{"compound": "A15 SbV3", "method": "PBEsol", "remark": "doubtful", "bulk resistivity at room temperature [micro-ohm cm]": 89}
{"compound": "V", "space_group": "Im-3m", "system": "+0.5% biaxial strain in the (001) plane", "experimental value": "unstrained V (Im-3m): resistivity 20 μΩ cm (293 K)", "method": "r2SCAN", "remark": "doubtful", "bulk resistivity at room temperature [micro-ohm cm]": 30}
{"compound": "CHfNNb", "space_group": "P3m1", "method": "PBEsol", "bulk resistivity at room temperature [micro-ohm cm]": 24}
{"compound": "Os (osmium)", "space_group": "P63/mmc", "experimental value": "resistivity 9.66 μΩ cm (273 K)", "method": "r2SCAN", "bulk resistivity at room temperature [micro-ohm cm]": 7}
{"compound": "AlB2-type scandium diboride", "space_group": "P6/mmm", "system": "+3% [11-20]/[0001] shear strain", "experimental value": "unstrained ScB2 (P6/mmm): resistivity 55 μΩ cm (293 K, approximate, read from a figure)", "method": "r2SCAN", "bulk resistivity at room temperature [micro-ohm cm]": 9}
{"compound": "AlC2W", "space_group": "P-6m2", "method": "PBEsol", "bulk resistivity at room temperature [micro-ohm cm]": 8}
{"compound": "LaB6 (lanthanum hexaboride)", "space_group": "Pm-3m", "system": "pressure: 2.5 GPa", "experimental value": "LaB6 (Pm-3m) at ambient pressure: resistivity 15 μΩ cm (300 K)", "method": "PBEsol", "bulk resistivity at room temperature [micro-ohm cm]": 6}
{"compound": "LaRhSi3", "space_group": "I4mm", "method": "PBEsol", "bulk resistivity at room temperature [micro-ohm cm]": 28}
{"compound": "rock-salt lanthanum monoselenide", "space_group": "Fm-3m", "experimental value": "resistivity 54.1 μΩ cm", "method": "PBEsol", "bulk resistivity at room temperature [micro-ohm cm]": 18}
{"compound": "fcc platinum", "experimental value": "resistivity 9.8 μΩ cm (annealed)", "method": "PBEsol", "bulk resistivity at room temperature [micro-ohm cm]": 8}
{"compound": "ZrTaGe2", "space_group": "R-3m", "method": "PBEsol", "bulk resistivity at room temperature [micro-ohm cm]": 46}
{"compound": "rock-salt TiC", "space_group": "Fm-3m", "system": "+1.6% biaxial strain in the (001) plane, other dimensions held", "experimental value": "unstrained TiC (NaCl type, Fm-3m): resistivity 59.5 μΩ cm", "method": "r2SCAN", "bulk resistivity at room temperature [micro-ohm cm]": 14}
{"compound": "delafossite CoO2Pt", "system": "biaxially strained by +3% in the (0001) plane", "experimental value": "unstrained CoO2Pt (delafossite 3R, R-3m): resistivity 1.8 μΩ cm (single crystal, in the basal plane, 295 K, electrical transport)", "method": "PBEsol", "bulk resistivity at room temperature [micro-ohm cm]": 4}
{"compound": "body-centered tetragonal indium metal", "system": "under biaxial strain of +1.5% in the (110) plane, other dimensions fixed", "experimental value": "unstrained In (A6, I4/mmm): resistivity 8.37 μΩ cm", "method": "r2SCAN", "bulk resistivity at room temperature [micro-ohm cm]": 13}
{"compound": "Hf2Si3Ti", "space_group": "P-3m1", "method": "PBEsol", "bulk resistivity at room temperature [micro-ohm cm]": 21}
{"compound": "Ni3S2Y2", "space_group": "R-3m", "system": "same cell size and shape as Ni3In2S2", "method": "r2SCAN", "bulk resistivity at room temperature [micro-ohm cm]": 25}
{"compound": "hexagonal close-packed elemental magnesium", "system": "biaxially strained by +0.5% in the (0001) plane", "experimental value": "unstrained Mg (hcp, P63/mmc): resistivity 4.46 μΩ cm (293 K)", "method": "PBEsol", "bulk resistivity at room temperature [micro-ohm cm]": 4}
{"compound": "ω-titanium", "experimental value": "Ti (hcp, P63/mmc): resistivity 43 μΩ cm (273 K)", "method": "PBEsol", "bulk resistivity at room temperature [micro-ohm cm]": 51}
{"compound": "CMoW", "space_group": "I-4m2", "method": "PBEsol", "bulk resistivity at room temperature [micro-ohm cm]": 22}
{"compound": "rock-salt TaC", "space_group": "Fm-3m", "experimental value": "resistivity 25 μΩ cm (cubic (A1))", "method": "PBEsol", "bulk resistivity at room temperature [micro-ohm cm]": 15}
{"compound": "anti-NiAs-type niobium(III) nitride", "system": "pressure: 8 GPa", "experimental value": "NbN (phase not stated) at ambient pressure: resistivity 58 μΩ cm", "method": "r2SCAN", "bulk resistivity at room temperature [micro-ohm cm]": 16}
{"compound": "rock-salt lanthanum monotelluride", "space_group": "Fm-3m", "system": "under biaxial strain of -4.5% in the (111) plane, other dimensions fixed", "experimental value": "unstrained LaTe (NaCl type, Fm-3m): resistivity 50 μΩ cm", "method": "PBEsol", "bulk resistivity at room temperature [micro-ohm cm]": 16}
{"compound": "rutile-type iridium(IV) oxide", "system": "biaxially strained by +2.4% in the (001) plane", "experimental value": "unstrained IrO2 (P42/mnm): resistivity 30 μΩ cm (295 K)", "method": "r2SCAN", "bulk resistivity at room temperature [micro-ohm cm]": 10}
{"compound": "CuIr3", "space_group": "P-6m2", "method": "r2SCAN", "bulk resistivity at room temperature [micro-ohm cm]": 16}